Calculated properties

Crystal; Space group; System; Theory; Remark; Result; experiment
Ni6ZrP4; P-6m2; -; rVV10; -; density of states within about 0.4 eV of the Fermi level 0.650 states/eV per atom; -
Cu8Ru; I4/mmm; at 3 GPa; r2SCAN; -; "lattice constant a 7.611 Å; lattice constant c 3.595 Å; density 9.719 g/cm³; mean distance to the nearest neighbour 2.505 Å; shortest distance from Ru to its first shell of neighbours 2.555 Å; longest distance from Ru to its first shell of neighbours 2.561 Å"; -
GaHgSTe; P-3m1; -; r2SCAN+D3(BJ); -; density of states within about 0.2 eV of the Fermi level 0.229 states/eV per atom; -
Rh2Y2Mg; Immm; at 3 GPa; HSE06; -; calculated band gap 0.0 eV; -
ordered ZnSe0.25Te0.75; P3m1; -; mTASK; -; electron effective mass 0.19 electron masses; -
ScZnS2; R-3m; -; BEEF-vdW; -; "density of states within about 0.2 eV of the Fermi level 0.613 states/eV per atom; mean Fermi velocity 2.794 10⁵ m/s; Drude plasma energy (mean over directions) 2.902 eV; Drude plasma energy (in the basal plane) 2.549 eV; Drude plasma energy (along c) 3.504 eV; resistivity times mean free path, ρλ (mean over directions) 19.75 10⁻¹⁶ Ω m²"; -
ordered In0.75Ga0.25P; R3m; -; HISS; -; calculated smallest direct gap 1.665 eV; In0.75Ga0.25P (P63mc): band gap 1.6 eV (nanostructure, 10 K, photoluminescence assigned to band-to-band emission)
antifluorite potassium telluride; -; +4.5% uniaxial strain along [001]; PBEsol; -; "energy relative to the unstrained cell 5.206 meV/atom; uniaxial stress, positive in tension 0.867 GPa"; -
TaScCa2O6; P4/mmm; -; SOGGA; without LO-TO splitting; highest zone-center phonon 886 cm⁻¹; -
scandium niobate; I41/a; -; PBEsol; -; hole mass (harmonic mean over directions) 1.703 m_e; -
Ti3HfZr2O2; Imm2; -; r2SCAN; -; volume 15 Å³ per atom; -
ordered Ba0.2Sr0.8O; C2/m; -; rigid-ion Morse (force field); -; volume 18 Å³ per atom; -
Sn6SiO8; F-43m; at 2.5 GPa; r2SCAN; without LO-TO splitting; highest zone-center phonon 866 cm⁻¹; -
InAlIr6V4; I4/mmm; -; HSE06; doubtful: the cell and its end members may not have kept one structure; energy of mixing from V2Ir3Al and V2Ir3In in the P4/mmm structure 38.12 meV/atom; -
SnScMg2; P4/mmm; -; LDA; -; volume 20 Å³ per atom; -
Ga2CdSiAs4; I-42m; -; PBEsol; -; volume 23 Å³ per atom; -
CuNi7; Fm-3m; -; r2SCAN; -; volume 11 Å³ per atom; -
yttrium pentaphosphide; P21/m; +0.8% uniaxial strain along [010]; r2SCAN; without LO-TO splitting; highest zone-center phonon 503 cm⁻¹; -
monoclinic silver carbonate; -; at 5 GPa; PBEsol; -; lowest optical phonon at the zone centre (negative if imaginary) 18.38 cm⁻¹; -
hexagonal CoMnGe; P63/mmc; -; HSE03; -; magnetic moment 1.6 μB per atom; saturation moment per atom 0.92 μB (Ni2In type)
SnCd5S4Te2; P3m1; -; PET-OMat-S (machine-learned potential); -; volume 31 Å³ per atom; -
Al6Si5; R-3c; -; PBEsol; doubtful; "mean electronic relative permittivity 33.38; long-wavelength refractive index (mean over directions) 5.777"; -
GaAlPt5; P4/mmm; -; LDA (VWN); -; density of states within about 0.2 eV of the Fermi level 0.743 states/eV per atom; -
bismuth oxyselenide; I4/mmm; +1.5% uniaxial strain along [001], other dimensions held; DD-RSH-CAM; -; calculated smallest direct gap 2.147 eV; -